Computed values

When Cr(OH)Br2·H2O [Cm, no. 8] is calculated with r2SCAN+U+rVV10, the site magnetic moment (max.) is 2.47 Bohr magnetons, the saturation magnetization is 0.31 T and the energy by which FM order is favored over the best competing order is 1 meV per magnetic atom. We ran r2SCAN on Li2Co3Mn5Se10 [C222, no. 21] and found that its site magnetic moment (max.) is 4.13 Bohr magnetons, its saturation magnetization is 0.35 T, its magnitude of the spin polarization at the Fermi level is 100 % and its energy by which FM order is favored over the best competing order is -130 meV per magnetic atom. When NaLiCoS2 [P3m1] is calculated with HSE06, the site magnetic moment (max.) is 2.53 Bohr magnetons, the saturation magnetization is 0.00 T and the energy by which FM order is favored over the best competing order is -34 meV per magnetic atom. When CsMnBr3 [Pm-3m, no. 221] is calculated with r2SCAN+U+rVV10, the site magnetic moment (max.) is 4.53 Bohr magnetons, the saturation magnetization is 0.00 T and the energy by which FM order is favored over the best competing order is -31 meV per magnetic atom. Experimentally, CsMnBr3 (P63/mmc) has an ordered moment of 3.3 μB (for Mn, neutron diffraction). When CaFe3O5 [Cmcm] is calculated with PBE, the site magnetic moment (max.) is 3.36 Bohr magnetons, the saturation magnetization is 0.00 T, the magnitude of the spin polarization at the Fermi level is 0.0 % and the energy by which FM order is favored over the best competing order is -223 meV per magnetic atom. Measurements on it find an ordered moment of 4.124 μB (for Fe, 5 K, neutron powder diffraction). When GdCu3Al2 [Cmmm] is calculated with r2SCAN, the site magnetic moment (max.) is 7.11 Bohr magnetons, the saturation magnetization is 0.00 T, the magnitude of the spin polarization at the Fermi level is 0.0 % and the energy by which FM order is favored over the best competing order is -14 meV per magnetic atom. We ran r2SCAN on CaNi3 [R-3m] and found that its site magnetic moment (max.) is 0.52 Bohr magnetons, its saturation magnetization is 0.22 T and its magnitude of the spin polarization at the Fermi level is 53 %. We ran r2SCAN+U on Cs2PbNiF6 [Fm-3m, no. 225] and found that its site magnetic moment (max.) is 1.75 Bohr magnetons, its saturation magnetization is 0.00 T and its energy by which FM order is favored over the best competing order is -3 meV per magnetic atom. When MnAs [P6/mmm, no. 191] is calculated with r2SCAN, the site magnetic moment (max.) is 3.57 Bohr magnetons, the saturation magnetization is 0.33 T, the magnitude of the spin polarization at the Fermi level is 5 % and the energy by which FM order is favored over the best competing order is -14 meV per magnetic atom. When MnAs (NiAs type, P63/mmc) is measured, the ordered moment is 3.4 μB (for Mn). When MnAs (P63/mmc) is measured, the saturation magnetisation is 0.842 T (298 K). We ran r2SCAN+rVV10 on ReNBr3 [P-1, no. 2] and found that its site magnetic moment (max.) is 0.29 Bohr magnetons, its saturation magnetization is 0.00 T and its energy by which FM order is favored over the best competing order is -7 meV per magnetic atom. We ran r2SCAN+rVV10 on TlMo2Cl7 [P-1, no. 2] and found that its site magnetic moment (max.) is 1.57 Bohr magnetons and its saturation magnetization is 0.00 T. We ran PBE on Mn2N [P4/nmm, no. 129] and found that its site magnetic moment (max.) is 2.57 Bohr magnetons, its saturation magnetization is 0.23 T, its magnitude of the spin polarization at the Fermi level is 32 % and its energy by which FM order is favored over the best competing order is -53 meV per magnetic atom. As measured, Mn2N (ξ-Fe2N type, Pbcn) has an ordered moment of 1.4 μB (for Mn, 230 K, neutron diffraction).